Ga2Ta2Ti3C4 [R-3m] (compare: mixture) was studied in DFT (PBEsol), where its PBEsol equilibrium volume equals 12.42 Å3/atom and its PBEsol formation enthalpy ΔH_f at 0 K equals -0.757 eV atom⁻¹.

BeCaO2 [I-42d] (compare: mixture) was studied in DFT (PBEsol), where its PBEsol equilibrium volume equals 10.02 Å3/atom and its PBEsol formation enthalpy ΔH_f at 0 K equals -2.755 eV atom⁻¹.

epsilon-Ti2N [P42/mnm] (compare: elements) was studied in DFT (PBEsol), where its PBEsol equilibrium volume equals 12.03 Å3/atom and its PBEsol formation enthalpy ΔH_f at 0 K equals -1.461 eV atom⁻¹. In experiments on it, the volume is 12.37 Å³/atom (diffraction) and the formation enthalpy is -397.4 kJ/mol (handbook value quoted as experimental).

Within DFT (PBEsol), TaCoTe2 [P21/c] (compare: structure) is found to have a PBEsol equilibrium volume of 21.80 Å3/atom, a PBEsol formation enthalpy ΔH_f at 0 K of -0.350 eV atom⁻¹ and a highest PBEsol on-site magnetic moment of 0.00 μB. As measured, it has a volume of 22.21 Å³/atom (298 K, diffraction).

Within DFT (PBEsol), NdNi4In [F-43m] (compare: mixture) (remark: 4f levels left out) is found to have a PBEsol equilibrium volume of 14.53 Å3/atom and a PBEsol formation enthalpy ΔH_f at 0 K of -0.328 eV atom⁻¹.

Si2CN4 [Aea2] (compare: mixture) was studied in DFT (PBEsol), where its PBEsol equilibrium volume equals 13.36 Å3/atom and its PBEsol formation enthalpy ΔH_f at 0 K equals -0.728 eV atom⁻¹.

Within DFT (PBEsol), Ni3Hf2Ge4 [Cmce] (compare: mixture) is found to have a PBEsol equilibrium volume of 14.26 Å3/atom and a PBEsol formation enthalpy ΔH_f at 0 K of -0.596 eV atom⁻¹.

Ba(OH)2 [C2] (compare: structure) was studied in DFT (PBEsol), where its PBEsol equilibrium volume equals 13.00 Å3/atom and its PBEsol formation enthalpy ΔH_f at 0 K equals -1.856 eV atom⁻¹. As measured, Ba(OH)2 (phase not stated) has a formation enthalpy of -944.7 kJ/mol (298 K). As measured, Ba(OH)2 (P21/c) has a volume of 12.54 Å³/atom (300 K, diffraction).